Computed values

orthorhombic Cd1 In3 Zr2 (Cmmm) | r2SCAN | bulk modulus 92 GPa
orthorhombic Si1 V5 (Cmmm) | r2SCAN (remark: the magnetic order is undecided) | magnetic moment 0.0 μB per atom
BiTaO4 (Pnna) | HSE06 | calculated band gap 4.5 eV; vs measured: BiTaO4 (phase not stated): band gap = 2.7 eV
RbK2ScV2O8 (P-3m1), (0001) surface, atoms: as cut | r²SCAN+rVV10 | semilocal ionisation energy 6.10 eV | semilocal electron affinity 2.58 eV
Pb2Bi2Po2S3 (P-3m1) | the RPA on parting layers (on PBEsol's orbitals, with r²SCAN+rVV10's spacing and relaxation) | exfoliation energy by the RPA 20.4 meV/Å²
rock-salt HfN (Fm-3m) | r²SCAN+rVV10 | volume 12 Å³ per atom; vs measured: volume = 11.53 Å³/atom (diffraction)
B-Nb2O5 (C2/c), no spin | r2SCAN | density 5.22 g/cm³ | cohesive energy 6.76 eV/atom; vs measured: Nb2O5 (B, C2/c): density = 5.29 g/cm³ (X-ray); Nb2O5 (phase not stated): cohesive energy = 6.85 eV per atom (atomization enthalpy at 298 K, from measured heats, thermochemical cycle)
monoclinic Ga2 O7 Si2 (C2/c) | r2SCAN | mean surface energy of the equilibrium shape 0.95 J/m² | share of the equilibrium shape on its main form of face 60 % | flatness of the equilibrium shape 1.47 | elongation of the equilibrium shape 1.1 | formation energy of a 5 nm particle -2.475 eV per atom
MnTeO3 (Pnma), gap: HSE06, wavelength: 589, thickness: 500 | r²SCAN+U with independent particles and HSE06's gap, at long wavelengths | long-wave refractive index by independent particles 2.14 | long-wave birefringence by independent particles 0.122
Ba8Zr7TiO24 (P4mm) | r²SCAN0 | density 6.26 g/cm³
rutile SnO2 (P42/mnm), interstitial N | r2SCAN | binding energy of one added N atom -5.22 eV | volume that one added N atom takes up 10.1 Å³ | change of the cell's net moment with one N atom added 1 μB
ThRhSn (P-62m) | r2SCAN | volume 23 Å³ per atom
triclinic Cr8 In1 O48 Te8 Y7(01-1-2) surface (P-1) | r²SCAN+U (remark: may be polar) | surface energy 1.3 J/m²
trigonal Co3 Ge2 Mn1 (P-3m1) | r2SCAN | largest atomic moment 3.33 μB | magnetisation 1.02 T | size of the spin polarisation at Fermi level 58 % | lead of parallel spins over the best other order 17 meV per magnetic atom
orthorhombic Rh2 Ru1 (Amm2) | r2SCAN | magnetic moment 0.0 μB per atom
In4S5 (C2/m) | DD-RSH-CAM with spin-orbit coupling | calculated excess of the least direct gap over the band gap by DD-RSH-CAM 0.05 eV
rhombohedral K1 O2 Pr1 (R-3m) | r2SCAN | volume 18 Å³ per atom; vs measured: volume = 17.83 Å³/atom (diffraction)
orthorhombic As2 Cs2 Ni1(010) surface (Cmcm) | r²SCAN+rVV10 | semilocal electron affinity 0.85 eV | semilocal ionisation energy 1.39 eV
α-NaFeO2 (R-3m) | r²SCAN+U | formation energy -1.8 eV per atom; vs measured: formation enthalpy = -1.81 eV/atom (trigonal, 298 K)
triclinic Cu1 Gd3 O6 (P-1) | r²SCAN+U | bulk modulus 141 GPa
distorted perovskite SrHfS3 | r2SCAN (remark: no self-trapped carrier was found) | hole self-trapping energy 0.00 eV
tetragonal Cu2 V3 (I4/mmm) | r2SCAN | shear modulus 69 GPa | Young's modulus 180 GPa
La4SnBi2 (I-42d) | r²SCAN+rVV10 | volume 34 Å³ per atom
monoclinic In1 Nb1 O3 (C2/m) | an optimally tuned hybrid (PBE-based) | tuned share of exact exchange at short range 47.0 % | spread of the Wannier function that it's tuned on 2.57 Å²
trigonal Cu1 Pt2(0001) surface (P-3m1) | r2SCAN | work function 5.7 eV
Fe10OF19 (Amm2), (010) surface | r²SCAN+U+rVV10 | surface energy 0.8 J/m²
orthorhombic Mn5 Pd1 (Cmmm) | r2SCAN | volume 15 Å³ per atom
Fe11Ir5 (P4/mmm), (101) surface | r2SCAN | surface energy 2.5 J/m²
monoclinic Fe1 Ga1 La2 O6(111) surface (P2_1/c) | the study of adsorption in HSE06+D4 (starting from r²SCAN's structures) | adsorption energy of OH by HSE06+D4 0.257 eV
triclinic Ca3 Ir2 Mn2 O12 (P1) | r2SCAN | bulk modulus 167 GPa
CaCu4Ag (Cmmm) | r2SCAN | shear modulus 40 GPa | Young's modulus 106 GPa
orthorhombic Ba1 O4 Y2 (Pnma) | r2SCAN | elongation of the equilibrium shape 1.11 | flatness of the equilibrium shape 1.06 | share of the equilibrium shape on its main form of face 22 % | mean surface energy of the equilibrium shape 1.08 J/m² | formation energy of a 5 nm particle -3.450 eV per atom | sphericity of the equilibrium shape 0.93